First-principles data

| formula | space group | case | functional | remark | result | expt. |
|---|---|---|---|---|---|---|
| GaSc2YN4 | R3m, No. 160 | - | DFT-PBEsol | - | formation energy per atom -1.50 eV atom⁻¹ | - |
| Sr4SbTe2Cl | I4/mmm, No. 139 | - | DFT-r2SCAN | - | softest optical mode frequency at q = 0 (negative if unstable) 40.05 cm⁻¹; mean clamped-ion dielectric constant 5.518; orientationally averaged refractive index in the long-wavelength limit 2.349 | - |
| Sc3NiCu2 | Cmmm | -3% biaxial strain in the (001) plane | DFT-PBEsol | - | DOS within ~0.2 eV of EF 0.684 states/eV per atom; ⟨σ∥⟩ (tension positive) -4.721 GPa | - |
| Na2FrAsO4 | I-42m, No. 121 | - | DFT-r2SCAN | - | low-frequency dielectric constant 6.8 | - |
| Al2Sc4CN | P-3m1, No. 164 | - | PET-MAD-S 1.6 (machine-learned potential) | - | mean atomic volume 16.8 A^3/atom | - |
| W2YCsO8 | P-3m1, No. 164 | - | DFT-PBEsol | without LO-TO splitting | highest Γ-point phonon frequency 987 cm⁻¹ | - |
| rutile SnO2 | P42/mnm | +2.4% uniaxial strain along [100] | DFT-PBEsol | - | softest optical mode frequency at q = 0 (negative if unstable) 112.4 cm⁻¹; average lattice thermal conductivity at room temperature 35.63 W/(m·K); κL perpendicular to c at room temperature 29.64 W/(m·K); κL along the c axis at room temperature 47.61 W/(m·K); direction-averaged lattice contribution to the thermal conductivity at room temperature with every element isotopically pure 37.44 W/(m·K) | unstrained SnO2 (P42/mnm): thermal conductivity 30.4 W/(m K) (328 K); unstrained SnO2 (rutile, P42/mnm): thermal conductivity 55 W/(m K) (in the basal plane); unstrained SnO2 (tetragonal, P42/mnm): thermal conductivity 51.4 W/(m K) (single crystal, along c, 298 K, laser flash) |
| B11 AuTi | - | - | r2SCAN+SOC | - | mean atomic volume 16.7 A^3/atom | AuTi (Pm-3m): volume 17.23 Å³/atom (diffraction) |
| BiCa4Se2I | I4/mmm, No. 139 | in the unit cell of Ca4BiTe2I | r2SCAN+D4+SOC | - | calculated minimum direct band gap 1.290 eV | - |
| Cs2BaH4 | I4/mmm | - | TPSS | - | formation energy per atom -0.29 eV atom⁻¹ | - |
| GaInMn2 | P4/mmm, No. 123 | in the unit cell of Ti2InGa | r2SCAN+SOC | - | DOS within ~0.2 eV of EF 0.681 states/eV per atom; maximum spin magnetic moment on a single atom 3.820 μB; maximum absolute site-resolved orbital moment m_orb 0.008 μB | - |
| Ru4GeSi3 | R3, No. 146 | pressure: 8 GPa | DFT-r2SCAN | - | mean atomic volume 12.9 A^3/atom | - |
| TlLiCl2 | Cmcm, No. 63 | (010) plane strained biaxially by +3%, remaining dimensions unchanged | DFT-r2SCAN | - | mean clamped-ion dielectric constant 3.269; orientationally averaged refractive index in the long-wavelength limit 1.808 | - |
| KLiPdCl6 | P312 | -1.6% biaxial strain in the (11-20) plane | PET-OMat-S (machine-learned potential) | - | mean atomic volume 27.3 A^3/atom | - |
| GeSi9C2 | Pmm2, No. 25 | +0.8% uniaxial strain parallel to [100] | PET-MAD-S 1.6 (machine-learned potential) | without LO-TO splitting | highest Γ-point phonon frequency 654 cm⁻¹ | - |
| BiInScO2 | I4mm, No. 107 | (001) plane strained biaxially by +2.4% | revTPSS | - | calculated band gap Eg 0.00 eV | - |
| L12 Pt3Mn | - | (111) plane strained biaxially by +2% | LDA (VWN) | - | DOS within ~0.2 eV of EF 0.883 states/eV per atom; average band velocity magnitude at EF 3.761 10⁵ m/s; spin polarization near the Fermi level 27.50 %; maximum spin magnetic moment on a single atom 3.743 μB | unstrained Pt3Mn (Pm-3m): ordered moment 3.6 μB (for Mn) |
| Ca3SrTe3S | Amm2, No. 38 | - | DFT-r2SCAN | - | formation energy per atom -2.03 eV atom⁻¹ | - |
| Bi2O2S | P-3m1, No. 164 | (0001) plane strained biaxially by -1% | TASK | - | calculated band gap Eg 2.58 eV | - |
| SnPd2Au | I-4m2, No. 119 | - | DFT-PBEsol | - | formation energy per atom -0.37 eV atom⁻¹ | - |
| MgZn2Ge3As6 | C2 | - | SevenNet-0 (machine-learned potential) | - | incompressibility 56 GPa | - |
| CaPtO3 | Cmcm | - | TASK | - | calculated minimum direct band gap 1.795 eV | - |
| Ru2Nb2TaN5 | P3m1, No. 156 | - | optB88-vdW | - | formation energy per atom -0.46 eV atom⁻¹ | - |
| CaCu3 | R-3m | - | DFT (LDA) | - | mean atomic volume 16.9 A^3/atom | - |
| CuScTe2 | P-421m, No. 113 | - | r2SCAN+D3(BJ) | without LO-TO splitting | highest Γ-point phonon frequency 246 cm⁻¹ | - |
| InMo3 | Pm-3n, No. 223 | - | DFT (LDA) | - | mean atomic volume 15.9 A^3/atom | - |
| KHBr2 | I4/mcm, No. 140 | - | DFT (LDA) | - | formation energy per atom -1.31 eV atom⁻¹ | - |
| Zn3BeS4 | R3m, No. 160 | - | rev-vdW-DF2 | - | calculated minimum direct band gap 2.510 eV | - |
| LuH2S2Cl | P21/m, No. 11 | - | DFT-PBEsol | - | mean atomic volume 17.2 A^3/atom | - |
| AlCd2Ca3 | P4/mmm, No. 123 | - | DFT-HSE06 | - | calculated band gap Eg 0.00 eV | - |
| Zn7Hf | Fm-3m, No. 225 | - | PET-OMat-S (machine-learned potential) | - | mean atomic volume 16.4 A^3/atom | - |
| Cd2AsI | I-42d, No. 122 | pressure: 3 GPa | CAM-B3LYP | - | mean atomic volume 32.0 A^3/atom | - |